When the Fe-Co-Ga compound FeCo5Ga4 (space group No. 123) is calculated with r²SCAN, the volume is 11.6 Å³ per atom. We ran r2SCAN+U on Cd2 Co1 O6 Te1 (space group No. 14) and found that its volume is 11.6 Å³ per atom. When the Ti-Fe compound Ti4Fe (space group No. 87) is calculated with r²SCAN, the volume is 15.5 Å³ per atom. When silver copper gallium oxide (AgCuGa2O4) (space group No. 187) is calculated with r²SCAN, the volume is 11.4 Å³ per atom. We ran r²SCAN on As1 O3 Y1 (space group No. 11) and found that its volume is 12.6 Å³ per atom. When indium tin telluride (In2SnTe) (space group No. 160) is calculated with r2SCAN+rVV10, the volume is 36.0 Å³ per atom. When Ag1 Cu1 Hg1 Se4 Sn1 (space group No. 82) is calculated with r2SCAN+rVV10, the volume is 25.9 Å³ per atom. When HgTl2 (space group I4/mmm) is calculated with r2SCAN+rVV10, the volume is 27.6 Å³ per atom. We ran r2SCAN+rVV10 on CuSc5Se4 (space group I4/m) and found that its volume is 19.9 Å³ per atom. We ran r2SCAN+U on LuTiO3 (space group Pnma) and found that its volume is 11.3 Å³ per atom. We ran r2SCAN+rVV10 on Al3BC3 (space group P63/mmc) and found that its volume is 11.3 Å³ per atom. When LaMg4Al2 (space group Pnnm) (no spin) is calculated with r²SCAN, the volume is 23.4 Å³ per atom. When La4Ti5Si4O22 (space group C2/m) is calculated with r2SCAN+U, the volume is 12.2 Å³ per atom. We ran r2SCAN+rVV10 on Ca1 Ge1 Se2 (space group No. 14) and found that its volume is 25.4 Å³ per atom. When rock-salt yttrium monosulfide is calculated with r2SCAN+rVV10, the volume is 20.9 Å³ per atom. Measurements on YS (Fm-3m) find a volume of 20.65 Å³/atom (diffraction). We ran r²SCAN on gadolinium iron antimonide (Gd6FeSb2) (space group No. 189) and found that its volume is 28.1 Å³ per atom.